At the PET-OMAD-S (machine-learned potential) level, ordered NbAs0.5P0.5(1 0 0) surface [#44] (film thickness 5.1 Å) shows a surface energy of 2.6 J/m2.
According to PBEsol, a neutral S vacancy (site 2 of 4) in MgS [P63mc] (48-atom cell) has a mean outward shift of the defect site's first shell of neighbours of -0.222 Å and a largest shift of a host atom of 0.307 Å.
At the r2SCAN level, Te substituting for P in Na3AlP2 [Ibam] (25% Te) shows a lattice constant a of 6.902 Å, a lattice constant b of 13.68 Å, a lattice constant c of 6.209 Å, a mean distance from the doped site to its 2 nearest neighbours of 2.837 Å and a change in volume per atom of 10.26 %.
According to LDA, lithium orthosilicate (Li4SiO4) [#63] has a calculated band gap of 5.2 eV.
At the r2SCAN+D4 level, rhombohedral bismuth(0001) surface [#166] (film thickness 11.6 Å) shows a density of states within about 0.2 eV of the Fermi level of 0.124 states/eV per atom.
At the AM05 level, a (001)-oriented slab of TaW2 intermetallic (slab thickness ca. 14 Å, Miller indices {110} in the underlying cubic lattice, Nb substitution at the outermost W positions) shows a density of states within about 0.2 eV of the Fermi level of 0.747 states/eV per atom.
According to PBEsol, Zn3S2Se [#8] has a mean distance from Zn to its 4 nearest neighbours of 2.360 Å.
According to PBEsol, Sc substituting for Y (Sc_Y) in elpasolite cesium sodium yttrium fluoride (1 of 4 replaced) has a calculated widest gap near the Fermi level of 7.118 eV and a calculated gap between filled and empty levels of 7.118 eV.
At the MS2 level, diamond-cubic germanium(0 0 1) surface (8.5 Å layer with hydrogen surface passivation) shows an electron affinity of 3.4 eV.
At the SevenNet-l3i5+D3(BJ) (machine-learned potential) level, a neutral interstitial O atom (O_i) in wurtzite gallium nitride [#186] (supercell of 36 atoms, under gallium-rich conditions) shows a formation energy of 1.7 eV.
According to vdW-DF-cx, a two-dimensional (2D) nanosheet of cadmium chloride (CdCl2) [#166] (4-layer-thick film) has an electron affinity of 4.2 eV.
At the r2SCAN+SOC level, a (0001)-oriented surface of niobium sulfide Nb3S4 [#176] (film thickness 5.0 Å) shows a work function of 4.3 eV.
At the r2SCAN level, Pb substituting for Sr (Pb_Sr) in strontium calcium titanium oxide SrCaTi2O6 [#121] (1 of 4 replaced) shows a calculated widest gap near the Fermi level of 2.528 eV and a calculated gap between filled and empty levels of 2.528 eV.
According to PBEsol+D3(BJ), a neutral Se-on-Te antisite (site 3 of 3) in a sheet of BiSb3Se3Te3 (20-atom cell, from the pure elements) has a formation energy of -0.3 eV.
At the rVV10 level, a two-dimensional (2D) nanosheet of ordered W0.5Mo0.5O3 [#26] (3-layer-thick film) (remark: doubtful) shows an electron affinity of 8.6 eV.
According to PBEsol+D3, the (100) surface of Ga3P2As [Imm2] (3.9 Å film) has an electron affinity of 3.6 eV.
At the PBEsol+U level, a (1 1 0)-oriented surface of zinc oxide (ZnO) [#216] (film thickness 6.5 Å) (remark: doubtful: it includes the strain energy of another functional's geometry) shows a surface energy of 1.1 J/m2.
According to PBE, the lanthanum yttrium antimonide LaYSb2 [#166] has a volume of 32 Å³/atom.
According to PBE, a (0 0 1)-oriented surface of MnFe2CoNi2 intermetallic [#10] (film thickness 12.2 Å) has a work function of 4.8 eV.
At the PBE+D3 level, Sn substituting for As in zinc-blende GaAs [F-43m] (1 in 16) (remark: doubtful: it includes the strain energy of another functional's geometry) shows a substitution energy of 1.4 eV.
As measured, ZnSe (F-43m) has an ionisation energy of 6.82 eV (vacuum-cleaved surface). According to LDA, wurtzite zinc selenide(10-10) surface [#186] (film thickness 3.4 Å) has an ionization energy of 5.8 eV.
According to PBE, a (11-20)-oriented surface of Au6Cu intermetallic [#166] (film thickness 5.8 Å) (remark: doubtful) has a density of states within about 0.2 eV of the Fermi level of 0.292 states/eV per atom.
At the PBEsol level, a (1 0 0)-oriented surface of indium gallium aluminum nitride InGaAl2N4 [#82] (film thickness 9.1 Å) shows an ionization energy of 4.8 eV.
Experiment gives NbAs2 (C2/m) a band gap of 0 eV (a metal, no gap). According to PBE, niobium diarsenide (NbAs2) [#139] has a calculated band gap of 0.0 eV.